DFT results

Sr2PbAl3Ge3H3 [R3] was studied in MS2, where its computed band gap equals 0.58 eV.
Within HSE06, the CsRb3IrCuC4(11-20) surface [P3m1] (slab thickness = 10.9 Å) is found to have a computed band gap of 0.99 eV.
Zn2ZrTiO6 [C2/m] was studied in PBE0+D3(BJ)-ATM, where its computed band gap equals 4.60 eV.
Cd2SSe [P3m1] was studied in HSE06@PBE, where its computed band gap equals 1.60 eV.
Within WC, the (111) surface plane of purple plague (AuAl2) (slab thickness = 6.9 Å) is found to have a computed band gap of 0.00 eV. Experiment gives bulk AuAl2 (Fm-3m) a band gap of 0 eV (a metal, no gap).
CaPbTe2 [R-3m] was studied in PBEsol, where its computed band gap equals 1.40 eV.
Within GLLB-SC, the (11-20) surface of Ga2CS [R3m] (5.3 Å film) is found to have a computed band gap of 1.86 eV.
HfNb2 [P-3m1] was studied in r2SCAN+rVV10, where its computed band gap equals 0.00 eV.
Within PBE, the ReRu3(0001) surface [P6_3/mmc] (slab thickness = 8.7 Å) is found to have a computed band gap of 0.00 eV.
A sheet of 2H-WTe2 [P63/mmc] (2 layers) was studied in PBE+rVV10L, where its computed band gap equals 1.01 eV. In the lab, WTe2 (1T' monolayer, Pmn21) shows a band gap of 0.06 eV (monolayer, film, doped, ARPES).
the ScGaAl2N4(110) surface [P4mm] (slab thickness = 4.3 Å) was studied in r2SCAN, where its computed band gap equals 1.41 eV.
the PbSnBi2(11-20) surface [P3m1] (slab thickness = 5.1 Å) was studied in PBE, where its computed band gap equals 0.00 eV.
A sheet of ZnI2 [P42/nmc] (1 layer) was studied in r2SCAN+D3(BJ), where its computed band gap equals 3.34 eV. In the lab, bulk ZnI2 (I41/acd) shows a band gap of 4.75 eV.
Al3GaP4 [P-43m] was studied in mBJ, where its computed band gap equals 2.47 eV.
Within AM05, the FeGa3(001) surface [P4_2/mnm] (slab thickness = 6.6 Å) (remark: doubtful) is found to have a computed band gap of 0.00 eV.
Mg6SiGe2 [Immm] was studied in HSE06@PBE, where its computed band gap equals 0.52 eV.
Within PBEsol, GaAlN2 [P4/mmm] is found to have a computed band gap of 1.04 eV.
The (001) surface of PbCl2-type ThS2 [Pnma] (4.3 Å film) was studied in PBE0, where its computed band gap equals 4.83 eV.
Within WC, L12-ordered AgAu3 is found to have a computed band gap of 0.00 eV.
Within r2SCAN, In2SeS [P-3m1] is found to have a computed band gap of 0.98 eV.
A 2D sheet of Al3Se2S was studied in HSE06@PBE, where its computed band gap equals 2.72 eV.
Within PBEsol, a slab cut parallel to the (100) plane of TaWGe2Si2 (thickness ≈ 8 Å, indices referred to the ordered cell, C substituted for the outermost Ge) is found to have a computed band gap of 0.00 eV.
Within HSE06@PBE, the Al4N3F3(100) surface [C2] (slab thickness = 4.1 Å) is found to have a computed band gap of 1.60 eV.
Within HSE06, ScB2AlN4 [P3m1] is found to have a computed band gap of 3.17 eV.